First-principles data

## NpPbKCl$_{6}$ (No. 163)
r2SCAN+rVV10 results
DOS effective mass m$_{d}$* of the conduction band: 23 m₀
conduction band effective density of states N$_{c}$ at room temperature: 2.8e+21 per cm³
energy difference from the first conduction band to the next with the same spin: 0.00 eV
hole DOS mass m$_{dh}$: 19 m₀
effective valence band density of states (300 K): 2.2e+21 per cm³
VB1–VB2 splitting in the spin channel of the VBM: 0.00 eV

## Rh$_{2}$Ba$_{6}$IBr$_{3}$ (No. 12)
r2SCAN+rVV10 results
resistivity × MFP, worst axis: 297 ×10⁻¹⁶ Ω m²

## PtNi$_{3}$Si$_{4}$ (No. 6)
r2SCAN results
DOS at E$_{F}$: 0.26 per eV per atom

## La$_{4}$SbP$_{2}$Se (No. 10)
r2SCAN+rVV10 results
CIELAB lightness: 62
a* value: 1
yellowness (b*): -3
chroma C*: 3

## Sn$_{3}$PdRh$_{4}$La$_{2}$ (No. 115)
r2SCAN results
calculated energy gap including spin-orbit interaction: 0.00 eV

## ScBeB4 (Pbam)
r2SCAN results
Re ε$_{r}$ at 633 nm wavelength: 0.94
imaginary part of the relative permittivity at 633 nm: 9.5

## Mn$_{2}$AgCsCl$_{6}$ (No. 15)
r2SCAN+U+rVV10 results
EFG tensor eigenvalue V$_{zz}$ for Cs: -2.75 ×10²¹ V/m²
EFG asymmetry (Cs): 0.83
magnitude of e²qQ/h at the Cs site: 0.228 MHz
highest Cs NQR frequency: 0.045 MHz
EFG tensor eigenvalue V$_{zz}$ for Ag: -6.70 ×10²¹ V/m²
EFG asymmetry (Ag): 0.35

## MgPtAl3 (P21/m)
r2SCAN results
CIELAB lightness: 84
a* value: 2
yellowness (b*): -1
chroma C*: 2

## YbKSe$_{2}$ (No. 166)
r2SCAN+rVV10 results
max. atomic-sphere spin moment m$_{s}$: 0.68 μB
observed: ordered moment = 0.58 μB (single crystal, for Yb, nuclear Schottky anomaly in zero-field heat capacity)

## InScTl$_{2}$Br$_{6}$ (No. 148)
r2SCAN+rVV10 results
average Bader volume of Tl: 35.0 Å3
average Bader volume of Sc: 10.3 Å3
average Bader volume of In: 30.7 Å3
average Bader volume of Br: 37.5 Å3

## VRaF$_{6}$ (No. 12)
r2SCAN+U results
V 3d orbital occupancy per atom: 2.7
barycentre of the filled part of the V 3d band referenced to the valence band edge E$_{v}$: -4.19 eV
F 2p orbital occupancy per atom: 5.6
barycentre of the filled part of the F 2p band referenced to the valence band edge E$_{v}$: -4.06 eV

## Au$_{4}$RuSc$_{5}$ (No. 123)
r2SCAN results
ħω_p (intraband, unscreened): 5.18 eV
lowest unscreened intraband plasma energy over electric-field directions: 5.12 eV
lowest plasmon energy: 12.13 eV
localised surface plasmon Q factor (−ε$_{1}$/ε$_{2}$) for 633 nm light: 0.16
fraction of incident sunlight absorbed by an opaque specimen: 42 %
visible light transmittance of a 10 nm film: 45 %